DFT results

compound; symmetry; case; method; remark; result; expt.
HfHg(101) surface; P4/mmm, #123; -; r2SCAN+rVV10; -; surface energy 1.7 J/m^2; -
PbLaCuS3; Pnma, #62; -; r2SCAN+rVV10; -; formation energy from the elements -1.4 eV per atom; -
AuThN(11-20) surface; R-3m, #166; -; r2SCAN+rVV10; -; "semi-local DFT ionization potential (IP) 3.51 eV; χ (semilocal DFT) 3.34 eV"; -
LiRhBi(100) surface; Pnma, #62; differently terminated; r2SCAN+rVV10; perhaps lowered by a distortion; surface energy 0.7 J/m^2; -
Ir3Ge7-type Mo3Sb7(321) surface; -; -; r²SCAN; -; surface energy 1.1 J/m^2; -
K2NaAlP2; Ibam, #72; -; an estimate of Eu²⁺'s light (r2SCAN+U ΔSCF and a learned potential's force constants, scaled to measurement); -; estimated E_em(Eu²⁺, 5d → 4f) 1.50 eV; -
RbOH; Pnma, #62; -; DD-r2SCANH with spin-orbit coupling; -; excess of the smallest direct bandgap over the fundamental bandgap at the DD-r2SCANH level 0.00 eV; -
GaP with 10^17.3 beryllium dopant atoms per cubic centimetre, synthesized at 750 °C with the anion share set to 0.3; -; -; r2SCAN; -; "common logarithm of the number of holes per cubic centimeter 17.26; supersaturation expressed as a chemical potential difference -0.990 eV"; -
Tl2Bi3Cu3S7; Cm, #8; -; r²SCAN; -; formation energy from the elements -0.4 eV per atom; -
NbBS(0001) surface; R-3m, #166; -; r²SCAN; -; work function 5.8 eV; -
TlBaOBr(110) surface; Pmmn, #59; -; rev-vdW-DF2; perhaps lowered by a distortion; surface energy 0.1 J/m^2; -
rock-salt YSb; -; -; r²SCAN; -; formation energy from the elements -1.4 eV per atom; formation enthalpy -249.3 kJ/mol, or -1.292 eV/atom (powder, high-temperature direct synthesis calorimetry)
tetragonal PbTiO3; P4mm; -; HSE06; -; calculated direct band gap 3.78 eV; -
Na3BO3; P2_1/c, #14; -; r2SCAN+rVV10; -; formation energy from the elements -2.1 eV per atom; -
KZnP; P-6m2; -; HSE06; -; calculated direct band gap 1.67 eV; -
CdSb2O6; P-31m, #162; -; r²SCAN; -; formation energy from the elements -1.5 eV per atom; -